Computed values

We ran HSE on C20H18CdN8O10 (P-1) and found that its theoretical E$_{g}$^dir is 2.52 eV and its theoretical band gap with SOC is 2.46 eV.

When BaHI$_{3}$O$_{9}$ (P2$_{1}$/c) is calculated with HSE, the theoretical E$_{g}$^dir is 4.82 eV, the theoretical band gap with SOC is 4.63 eV and the theoretical min. direct gap (incl. SOC) is 4.73 eV.

We ran HSE on Sr3ZnAl4O10 (Pca21) and found that its theoretical E$_{g}$^dir is 5.48 eV and its theoretical band gap with SOC is 5.39 eV.

When C$_{5}$H$_{11}$F$_{3}$N$_{2}$ (P-1) is calculated with r2SCAN+rVV10, the theoretical E$_{g}$^dir is 4.94 eV.

When Eu$_{2}$CaPo$_{3}$ (P-3m1) is calculated with HSE, the theoretical E$_{g}$^dir is 1.75 eV.

We ran HSE on K2UOS3 (Immm) and found that its theoretical E$_{g}$^dir is 1.68 eV, its theoretical band gap with SOC is 1.33 eV and its theoretical min. direct gap (incl. SOC) is 1.33 eV.

We ran HSE on Ni$_{3}$K$_{2}$Se$_{4}$ (Fddd) and found that its theoretical E$_{g}$^dir is 1.89 eV and its theoretical band gap with SOC is 1.67 eV.

We ran HSE on Li2AgSbS4 (I-4) and found that its theoretical E$_{g}$^dir is 2.48 eV, its theoretical band gap with SOC is 2.48 eV and its theoretical min. direct gap (incl. SOC) is 2.48 eV.

We ran HSE on VInO$_{4}$ (I4$_{1}$/amd) and found that its theoretical E$_{g}$^dir is 4.16 eV and its theoretical band gap with SOC is 4.16 eV.

We ran HSE on MnGe$_{3}$Cl$_{8}$ (P1) and found that its theoretical E$_{g}$^dir is 3.86 eV.

Experiment gives In2ZnS4 (hexagonal, P63mc) a band gap of 2.5 eV (powder, 300 K, UV-Vis diffuse reflectance). Experiment gives In2ZnS4 (phase not stated) a band gap of 2.6 eV (single crystal, photoelectric measurements). When In$_{2}$ZnS$_{4}$ (R3m) is calculated with HSE, the theoretical E$_{g}$^dir is 1.08 eV and the theoretical band gap with SOC is 1.07 eV.

When C$_{12}$H$_{18}$MoN$_{4}$O$_{4}$ (Cc) is calculated with r2SCAN+rVV10, the theoretical E$_{g}$^dir is 3.74 eV.

When SnPbTe$_{2}$ (R-3m) is calculated with HSE, the theoretical E$_{g}$^dir is 0.66 eV, the theoretical band gap with SOC is 0.06 eV and the theoretical min. direct gap (incl. SOC) is 0.06 eV.

We ran HSE on In$_{4}$B$_{6}$O$_{15}$ (R3) and found that its theoretical E$_{g}$^dir is 5.49 eV and its theoretical band gap with SOC is 5.19 eV.

We ran r2SCAN+rVV10 on PuBaNa$_{2}$Br$_{8}$ (P2/m) and found that its theoretical E$_{g}$^dir is 0.25 eV and its theoretical band gap with SOC is 0.21 eV.

When ZrKCsS$_{3}$ (C2/c) is calculated with HSE, the theoretical E$_{g}$^dir is 3.12 eV and the theoretical band gap with SOC is 3.00 eV.